compound, space group, case, method, remark, result, observed
Rb2ZrBr6, "Fm-3m, no. 225", -, B3PW91, -, calculated energy gap 4.29 eV, -
MgAu2Bi, "P4/mmm, no. 123", "(110) surface, 7.3 Å slab", HSE06, -, WF 4.14 eV, -
zirconium trialuminide (ZrAl3), "C2/m, no. 12", "Sc_Zr defect, 1 in every 8 substituted", PBEsol, -, substitution energy E_sub 0.20 eV, -
Cd5S3Se2, "Immm, no. 71", -, LDA, -, calculated energy gap 0.00 eV, -
YCuP, "P-6m2, no. 187", -, r2SCAN+SOC, -, mean atomic volume 17.5 A^3/atom, -
YbCuSb2, -, "thin film exposing the (100) face, about 13 Å thick, with yttrium in place of the outermost ytterbium", PBEsol, doubtful, density of states within about 0.2 eV of the Fermi energy 0.784 states/eV per atom, -
Ca3RhIn3Ge2, P-62m, "(10-10) surface, 6.3 Å film", HSE06, -, WF 3.53 eV, -
Mg4SeTe3, R3m, "Br substituting for Se, 1 in 4", PBEsol, -, substitution energy E_sub 1.20 eV, -
Cu2SiS3, Imm2, -, r²SCAN, -, mean atomic volume 17.4 A^3/atom, -
NiRhF6, P312, "neutral F vacancy, 24-atom cell", r²SCAN, -, total spin moment ms of the cell 8 μ_B; largest atomic spin magnetic moment 1.806 μ_B, -
HfCoGe, "Pnma, no. 62", "(001) surface, 7.1 Å slab", HISS, doubtful: it includes the strain energy of another functional's geometry, surface energy γ 2.56 J/m², -
α-tellurium(IV) oxide, "P4_12_12, no. 92", -, TASK, -, calculated max. energy gap near EF 4.086 eV; calculated energy separation between the highest filled and lowest empty states 4.086 eV, "band gap 3.69 eV (powder, 295 K, diffuse reflectance)"
W3Mo2S7Se3, "Cm, no. 8", "two-dimensional (2D) nanosheet, 1-layer", r²SCAN, doubtful, conduction band minimum below the vacuum level 3.80 eV, -
H2Pb3O3I2, P-1, "neutral H vacancy, 40-atom cell", HSE06, -, calculated max. energy gap near EF 2.930 eV; calculated energy separation between the highest filled and lowest empty states 0.000 eV, -
distrontium stannate (Sr2SnO4), "Cmce, no. 64", "(110) surface, 13.0 Å slab", rigid-ion Morse (force field), -, surface energy γ 1.43 J/m², -
stannite Cu2CdGeSe4, I-42m, "Ta substituting for Cd, 1 in 4", PET-MAD-S 1.6 (machine-learned potential), -, substitution energy E_sub 1.43 eV, -